Computed values

DyAsTe [Pnma] by r2SCAN+rVV10 -> mean atomic volume 24.8 Å³ per atom [observed: volume = 24.71 Å³/atom (153 K, diffraction)]
Li2Ba4Cd3As6 [Cmcm] by r2SCAN+rVV10 -> mean atomic volume 26.7 Å³ per atom
Ti3GaC2 MAX phase by DFT (LDA) -> mean atomic volume 11.9 Å³ per atom
Mn7GeN2 [P4/mmm] by DFT (r2SCAN) -> mean atomic volume 12.7 Å³ per atom
ordered ZnSnSb1.5P0.5 [C2] by hybrid DFT (HSE06) -> mean atomic volume 29.2 Å³ per atom
In3AsSe6 [P2_1/m], no spin by r2SCAN+rVV10 -> mean atomic volume 25.1 Å³ per atom
Ce5Ge3C [P63/mcm] by DFT (r2SCAN) -> mean atomic volume 24.2 Å³ per atom
Y3Pt [Pnma] by DFT (r2SCAN) -> mean atomic volume 28.0 Å³ per atom
NaErP2S6 [P-1] by DFT (r2SCAN) -> mean atomic volume 22.4 Å³ per atom
tetragonal DyNbO4 by DFT (r2SCAN) -> mean atomic volume 12.3 Å³ per atom
V3MoRu2 [P-3m1] by DFT (r2SCAN) -> mean atomic volume 13.6 Å³ per atom
Li2FeI4 [Pnma] by r2SCAN+rVV10 -> mean atomic volume 31.2 Å³ per atom
PrSc24In7S48 [R3] by r2SCANh -> mean atomic volume 21.6 Å³ per atom
Hf2NiGa3 [Cm] by DFT (r2SCAN) -> mean atomic volume 16.1 Å³ per atom
Cu7Si2 [P-3m1] by DFT (r2SCAN) -> mean atomic volume 11.7 Å³ per atom
Cu2Ta4O11 [C2/c] by DFT (r2SCAN) -> mean atomic volume 12.3 Å³ per atom
pyrochlore Lu2Ti2O7 [Fd-3m] by DFT (r2SCAN) -> mean atomic volume 11.4 Å³ per atom
YPd3Ga2 [P6_3/mmc] by DFT (r2SCAN) -> mean atomic volume 17.1 Å³ per atom
SrAlSiN3 [Pmc2_1] by DFT (r2SCAN) -> mean atomic volume 12.2 Å³ per atom
Ba3WO6 [Fm-3m] by r2SCAN+rVV10 -> mean atomic volume 17.1 Å³ per atom
CaTiAs2 [R-3m] by DFT (r2SCAN) -> mean atomic volume 21.1 Å³ per atom
ordered Cu2Cd0.875Zn0.125SnS4 [I-42m] by r2SCANh -> mean atomic volume 21.0 Å³ per atom
ZrFe2Si2 [I4/mmm] by DFT (r2SCAN) -> mean atomic volume 14.3 Å³ per atom
Ca3AlSb3 [Pnma] by r2SCAN+rVV10 -> mean atomic volume 29.3 Å³ per atom
La4Ti3O12 [R-3] by r2SCAN0 -> mean atomic volume 12.1 Å³ per atom [observed: volume = 12.33 Å³/atom (diffraction)]
RaRu2Ge2 [Fddd] by DFT (r2SCAN) -> mean atomic volume 22.2 Å³ per atom
Ru3AuAl4 [P4/mmm] by DFT (r2SCAN) -> mean atomic volume 13.8 Å³ per atom
BaMg10Al2 [Fmmm] by DFT (r2SCAN) -> mean atomic volume 23.9 Å³ per atom
Tm2CoSi2 [C2/m] by DFT (r2SCAN) -> mean atomic volume 17.9 Å³ per atom
Fe2Co3Ge [P-3m1] by DFT (r2SCAN) -> mean atomic volume 11.6 Å³ per atom
Na2Al2Si3O10 [C2] by DFT (r2SCAN) -> mean atomic volume 15.1 Å³ per atom [observed: volume = 12.96 Å³/atom (diffraction)]
Sc3AsTe2 [R-3m] by r2SCAN+rVV10 -> mean atomic volume 23.5 Å³ per atom